Calculated properties

When LiClO2 (P42/ncm) is calculated with r2SCAN+rVV10 (remark: without LO-TO splitting), the highest zone-center phonon is 842 cm⁻¹.

We ran r²SCAN on AgLuTe₂ (P-4n2) (remark: without LO-TO splitting) and found that its highest zone-center phonon is 144 cm⁻¹.

We ran HSE on K3BiF6 (Fm-3m) (remark: without LO-TO splitting) and found that its highest zone-center phonon is 483 cm⁻¹.

We ran r²SCAN on SnGe₂N₄ (Fd-3m) (remark: without LO-TO splitting) and found that its highest zone-center phonon is 850 cm⁻¹.

When AgC₄N₃ (R-3c) is calculated with r²SCAN (remark: without LO-TO splitting), the highest zone-center phonon is 2248 cm⁻¹.

We ran r2SCAN+rVV10 on SrAg₂Sn₂Te₄ (R-3m) (remark: without LO-TO splitting) and found that its highest zone-center phonon is 149 cm⁻¹.

When LiCd₂Br₂Cl₃ (P3m1) is calculated with r2SCAN+D4 (remark: without LO-TO splitting), the highest zone-center phonon is 434 cm⁻¹.

We ran r2SCAN+rVV10 on K₂PtBr₄ (P4/mmm) (remark: without LO-TO splitting) and found that its highest zone-center phonon is 228 cm⁻¹. Measurements on it find a highest zone-centre phonon of 232 cm⁻¹ (powder, far-infrared transmission).

When Rb₂PbF₆ (P-3m1) is calculated with r2SCAN+rVV10 (remark: without LO-TO splitting), the highest zone-center phonon is 516 cm⁻¹.

When CsLuS₂ (R-3m) is calculated with r2SCAN+rVV10 (remark: without LO-TO splitting), the highest zone-center phonon is 289 cm⁻¹.

When NaGaS₂ (I-42d) is calculated with r²SCAN (remark: without LO-TO splitting), the highest zone-center phonon is 375 cm⁻¹.

We ran r2SCAN+rVV10 on SrZn₂P₂ (P-3m1) (remark: without LO-TO splitting) and found that its highest zone-center phonon is 307 cm⁻¹. In the lab, SrZn2P2 (P-3m1) shows a highest zone-centre phonon of 313 cm⁻¹ (film, Raman).

We ran r2SCAN+rVV10 on Ag₂ZnGeS₄ (Pmn2₁) (remark: without LO-TO splitting) and found that its highest zone-center phonon is 398 cm⁻¹.

We ran r2SCAN+rVV10 on KNaSe3 (Cmc21) (remark: without LO-TO splitting) and found that its highest zone-center phonon is 255 cm⁻¹.

When Lu₂ZrH₂O₄ (I4/mmm) is calculated with r²SCAN (remark: without LO-TO splitting), the highest zone-center phonon is 1135 cm⁻¹.

We ran r²SCAN on ZrVO₃(PO₄) (Pca2₁) (remark: without LO-TO splitting) and found that its highest zone-center phonon is 1195 cm⁻¹.